Calculated properties

Compound & Space group & System & Functional & Volume [Å³/atom] & experiment \\
\hline
Ge2In2S3 & No. 199 & - & r2SCAN+rVV10 & 28.5 & - \\
NiS5Si2 & No. 4 & - & r2SCAN+rVV10 & 19.6 & - \\
Ga4O3 & No. 29 & - & DFT-r2SCAN & 15.0 & - \\
La2NbO4 & Ama2 & - & DFT-r2SCAN & 15.7 & - \\
CoCr2Sc & No. 99 & - & DFT-r2SCAN & 14.4 & - \\
MgO2V & No. 123 & - & r2SCAN+U & 9.8 & - \\
Al2BaO7Sb2 & No. 155 & - & DFT-r2SCAN & 17.2 & - \\
AsRaRb & No. 194 & - & DFT-r2SCAN & 37.3 & - \\
InMgPdSb3 & No. 4 & - & r2SCAN+rVV10 & 25.0 & - \\
Al2As2Sn & No. 14 & - & r2SCAN+rVV10 & 24.1 & - \\
Ag5S3 & No. 38 & - & r2SCAN+rVV10 & 19.8 & - \\
O6SSr3 & No. 2 & - & DFT-r2SCAN & 15.2 & - \\
IrMn2O6 & No. 60 & - & r2SCAN+U & 9.7 & - \\
Sb4Se4Sn & No. 164 & - & optB86b-vdW & 28.0 & - \\
Al3C3Tm & No. 194 & - & DFT-r2SCAN & 12.2 & - \\
GaNbO2 & No. 187 & - & DFT-r2SCAN & 12.2 & - \\
InGaV2O6 & Pna21 & - & DFT-HSE06 & 11.2 & - \\
sanmartinite (O4WZn) & - & - & B3LYP & 11.4 & volume = 11.03 Å³/atom (diffraction) \\
PtSn3O5 & P2/m & - & r2SCAN+rVV10 & 13.0 & - \\
CCa3Te & No. 127 & - & DFT-r2SCAN & 25.2 & - \\
LiNTeZr & No. 156 & - & r2SCAN+rVV10 & 18.3 & - \\
As2La2Pd & No. 194 & - & DFT-r2SCAN & 25.4 & - \\
Ca3MoO5 & P63/mmc & - & DFT-r2SCAN & 14.2 & - \\
AsGaO5Si & No. 14 & - & r2SCAN+rVV10 & 14.0 & - \\
I6O5Ta2W & No. 5 & NSP calculation & r2SCAN+D4 & 26.9 & - \\
BFeRu2 & No. 187 & - & DFT-r2SCAN & 11.7 & - \\
CPt & No. 1 & - & r2SCAN+rVV10 & 12.2 & - \\
In2Tc2O7 & Fd-3m & - & DFT-r2SCAN & 11.6 & - \\
Ba2Fe6O11 & No. 150 & - & r2SCAN+U & 15.5 & Ba2Fe6O11 (Pnnm): volume = 13.97 Å³/atom (diffraction) \\
AgBiCs2 & No. 63 & - & r2SCAN+rVV10 & 42.5 & - \\
Zn4HfN4 & I213 & - & DFT-r2SCAN & 12.5 & - \\
PdSiV & No. 62 & - & DFT-PBEsol & 13.7 & - \\